Simulation summary

Compound & Space group & Case & Method & Remark & Result & measured \\
\hline
Al5C3N & P6_3/mmc, no. 194 & +2% uniaxial deformation along [0001] & DFT-PBEsol & - & harmonic mean of the directional hole effective masses 0.684 m₀; strain energy 3.949 meV atom⁻¹; uniaxial stress σ (positive in tension) 5.625 GPa & - \\
Ga3PAs2 & P3m1 & - & DFT (LDA) & - & theoretical band gap Eg 0.79 eV & - \\
zirconium titanium selenide (ZrTiSe4) & P-4m2, no. 115 & - & DFT-PBE & - & average volume per atom 23.0 Å³ per atom & ZrTiSe4 (P2/m): volume 23.13 Å³/atom (diffraction) \\
manganese rhodium oxide (MnRh2O4) & Fd-3m, no. 227 & - & TPSS & doubtful: it includes the strain energy of another functional's geometry & heat of formation -0.98 eV atom⁻¹ & - \\